Computed values

GGA-PBEsol run on ε-cobalt monosilicide, +1.5% biaxial strain in the (111) plane finished: energy relative to the unstrained cell = 6.552 meV/atom, mean in-plane stress, positive in tension = 6.554 GPa
GGA-PBEsol run on Al4GaInN6 (Cm, No. 8), -1.6% biaxial strain in the (100) plane (remark: doubtful) finished: hole mass (harmonic mean over directions) = 0.899 m_e
GGA-PBE run on SnHfSi2O8 (P2, No. 3) finished: lowest optical phonon at the zone centre (negative if imaginary) = 127.1 cm⁻¹
optB88-vdW run on Pd2LaSb2 (P4/nmm, No. 129), +1% biaxial strain in the (100) plane finished: volume = 24.1 Å³/atom
GGA-PBEsol run on ZnCd2Te3 (Imm2, No. 44), -1% biaxial strain in the (010) plane finished: lowest optical phonon at the zone centre (negative if imaginary) = 31.90 cm⁻¹
r²SCAN run on NiCuIn (P3m1) finished: density of states within about 0.2 eV of the Fermi level = 0.481 states/eV per atom, mean Fermi velocity = 6.079 10⁵ m/s
PBEsol+D3(BJ) run on Li4Au2GePb (R3m) (remark: doubtful: it includes the strain energy of another functional's geometry) finished: formation energy = -0.48 eV/atom
BLYP run on SnPdAg2 (Pm, No. 6) finished: density of states within about 0.2 eV of the Fermi level = 0.399 states/eV per atom
PBE+D3(BJ) run on Sb2Te3 (R-3m) finished: lattice constant a = 4.274 Å, lattice constant c = 29.82 Å, density = 6.613 g/cm³, mean distance to the nearest neighbour = 3.035 Å; vs experiment: a = 4.25, c = 30.4 Å (tetradymite type, hexagonal axes), density = 6.44 g/cm³ (298 K)
PET-OMat-S (machine-learned potential) run on IrCo2Ni (Pmm2) finished: lowest optical phonon at the zone centre (negative if imaginary) = 118.7 cm⁻¹
GGA-PBEsol run on NbW2PdSi5 (Cm), on the lattice of NbW2GeSi5 finished: density of states within about 0.2 eV of the Fermi level = 0.474 states/eV per atom
PBE+D3(BJ) run on chlorine (Cl) (Cmce, No. 64) finished: volume = 28.9 Å³/atom; vs experiment: volume = 29.05 Å³/atom (diffraction)